Computed values

crystal & symmetry & system & method & remark & result & expt. \\
\hline
KScZr2O6 & P4/mmm & - & PBE & - & enthalpy of formation -2.88 eV/atom & - \\
LaCsSeTe & Pmm2, No. 25 & - & LAK & doubtful: it includes the strain energy of another functional's geometry & enthalpy of formation -1.59 eV/atom & - \\
Sb2SSeI2 & Pmn21 & +3.6% shear strain between [100] and [001] & PBE+D3(BJ) & - & mean nearest-neighbour distance 2.757 Å; minimum distance from I to its nearest neighbors 3.110 Å; maximum distance from I to its first-shell neighbors 3.172 Å & - \\
Ba2SnTiO6 & P4/mmm & - & PBEsol & - & computed band gap 1.87 eV & - \\
AlIn$_{3}$O$_{6}$ & R3, No. 146 & -1.2% biaxial strain in the (0001) plane & PBE & - & average electron effective mass 0.20 m_0 & - \\
AlCo$_{8}$Ta$_{3}$ & R3m, No. 160 & at 5 GPa & EAM (force field) & - & atomic volume 12.7 Å³/atom & - \\
GaInN$_{2}$ & P3m1, No. 156 & +2% biaxial strain in the (0001) plane & PET-OMat-S (machine-learned potential) & - & atomic volume 14.3 Å³/atom & - \\
VTi$_{3}$O$_{8}$ & Cm, No. 8 & +1% biaxial strain in the (001) plane & HSE06 & - & magnetic moment 0.08 μB/atom & - \\
MoRe$_{3}$O$_{12}$ & P4/mmm, No. 123 & - & PBE & doubtful & enthalpy of formation -1.74 eV/atom & - \\
L21 InAg$_{2}$La & - & +2.25% biaxial strain in the (110) plane, other dimensions held & PBE & - & electronic density of states near the Fermi level (within about 0.2 eV) 0.434 states/eV per atom; average Fermi velocity 5.901 10⁵ m/s; strain energy E$_{s}$ 9.803 meV atom⁻¹; mean biaxial stress (tension positive) 2.771 GPa & - \\
Sn$_{2}$Cu$_{2}$AuAg$_{3}$ & Amm2, No. 38 & -0.75% biaxial strain in the (001) plane & PBE & doubtful & strain energy E$_{s}$ 0.409 meV atom⁻¹ & - \\
TaAlO$_{4}$ & I-4m2, No. 119 & -3% biaxial strain in the (001) plane & r2SCAN & - & atomic volume 11.2 Å³/atom & unstrained TaAlO4 (C2/m): volume 11.73 Å³/atom (diffraction) \\
AlCuO$_{2}$ & I-42d, No. 122 & +0.8% biaxial strain in the (001) plane & SevenNet-0 (machine-learned potential) & - & atomic volume 11.5 Å³/atom & unstrained AlCuO2 (R-3m): volume 10.04 Å³/atom (diffraction) \\
CdCsIBr$_{2}$ & P4/mmm, No. 123 & - & HSE06 & - & computed direct gap E$_{g}$,dir 1.731 eV & - \\
MoSnS$_{2}$Se$_{2}$ & P3m1, No. 156 & - & LDA & doubtful: it includes the strain energy of another functional's geometry & enthalpy of formation -0.41 eV/atom & - \\
BaMgF2Br2 & Cm & - & RPBE & - & enthalpy of formation -2.81 eV/atom & - \\
Ni$_{2}$GeSi & Pmc2$_{1}$, No. 26 & +3% biaxial strain in the (001) plane & r2SCAN & - & electronic density of states near the Fermi level (within about 0.2 eV) 0.333 states/eV per atom; strain energy E$_{s}$ 16.96 meV atom⁻¹; mean biaxial stress (tension positive) 6.602 GPa & - \\
MgPbSSe & Pmm2, No. 25 & - & MACE-MPA-0 (machine-learned potential) & - & isotropic shear modulus μ (Hill approximation) 16.76 GPa; VRH Young's modulus 43.57 GPa; polycrystalline Poisson's ratio ν (Hill average) 0.300; polycrystalline longitudinal sound velocity 3.339 km s⁻¹; polycrystalline transverse sound velocity 1.786 km s⁻¹; Θ$_{D}$ (elastic) 197.8 K & - \\
Ag2PbO2 & C2/c & -1% uniaxial strain along [100] & WC & - & strain energy E$_{s}$ 0.182 meV atom⁻¹; uniaxial stress σ (positive in tension) -0.339 GPa & - \\
Hf3S4Se2 & P-3m1 & P-3m1 order with 33% unlike pairs & vdW-DF-cx & - & computed direct gap E$_{g}$,dir 1.347 eV & - \\
ilmenite NaSbO$_{3}$ & R-3, No. 148 & - & PBEsol & - & static ε$_{r}$ 7.8 & - \\
otavite (CdCO$_{3}$) & R-3c, No. 167 & +1.5% biaxial strain in the (10-10) plane & r2SCAN & - & hole conductivity effective mass (directional harmonic mean) 1.634 m_0; strain energy E$_{s}$ 1.875 meV atom⁻¹; mean biaxial stress (tension positive) 1.958 GPa & - \\
PbAs$_{2}$O$_{6}$ & P-31m, No. 162 & - & PBEsol & - & bulk modulus B$_{0}$ 124 GPa & - \\
ZrHf$_{3}$O$_{8}$ & P-4m2, No. 115 & - & PBE & - & atomic volume 11.4 Å³/atom & - \\